LiSH (lithium bisulfide) (Pcca) | r2SCAN+rVV10 | volume per atom 15 Å³/atom; vs measured: LiSH (Ama2): volume = 15.90 Å³/atom (diffraction)
cuprite-type aurous oxide | DFT-r2SCAN | volume per atom 18 Å³/atom
ReOs3 (P63/mmc) | DFT-r2SCAN | volume per atom 14 Å³/atom
BaSiO3 (barium metasilicate) (C2/c) | DFT-r2SCAN | volume per atom 17 Å³/atom
KNaCdO2 (C2/m) | DFT-r2SCAN | volume per atom 17 Å³/atom
YCuTe2 (P3m1) | r2SCAN+rVV10 | volume per atom 28 Å³/atom
InSbSe (Pm) | rev-vdW-DF2 | volume per atom 34 Å³/atom
Ca2Zn15Ga2 (R-3m) | DFT-r2SCAN | volume per atom 16 Å³/atom
Cr23C6-type Fe23B6 (Fm-3m) | DFT-r2SCAN | volume per atom 10 Å³/atom; vs measured: volume = 10.74 Å³/atom (diffraction)
Ag16Cu8RuO4(PO4)7 (P1) | DFT-r2SCAN | volume per atom 13 Å³/atom
Ti4BN2 (P-1) | DFT-r2SCAN | volume per atom 11 Å³/atom
V2W4Mo3 (I4/mmm) | DFT-r2SCAN | volume per atom 15 Å³/atom
LaTaON2 (lanthanum tantalum oxynitride) (Fmmm) | DFT-HSE06 | volume per atom 13 Å³/atom
Li5Ni5Sn2O12 (C2) | DFT-HSE06 | volume per atom 9 Å³/atom
CuGaSe2 (Pna21) | r2SCAN+rVV10 | volume per atom 22 Å³/atom; vs measured: CuGaSe2 (I-42d): volume = 21.76 Å³/atom (293 K, diffraction)
merenskyite (palladium ditelluride) | optB86b-vdW | volume per atom 25 Å³/atom; vs measured: volume = 23.90 Å³/atom (113 K, diffraction)
CaMgGe (Pnma) | DFT-r2SCAN | volume per atom 23 Å³/atom
Ti4InN2 (Cmcm) | DFT-r2SCAN | volume per atom 13 Å³/atom
Cd(SH)Br (P63mc) | r2SCAN+rVV10 | volume per atom 22 Å³/atom
Ag8Mg3Ga4MoF28 (Pm) | DFT-r2SCAN | volume per atom 13 Å³/atom
alpha-iron(II) orthosilicate | r2SCAN+rVV10 | volume per atom 11 Å³/atom; vs measured: volume = 10.96 Å³/atom (296 K, diffraction)
ZrNb2Te6 (P-31m), spin-paired calculation | r2SCAN+D4 | volume per atom 28 Å³/atom
Ga2GeS (I-42d) | DFT-r2SCAN | volume per atom 22 Å³/atom
PbMg11Cd4Te16 (I-42m), spin-paired calculation | HSEsol | volume per atom 34 Å³/atom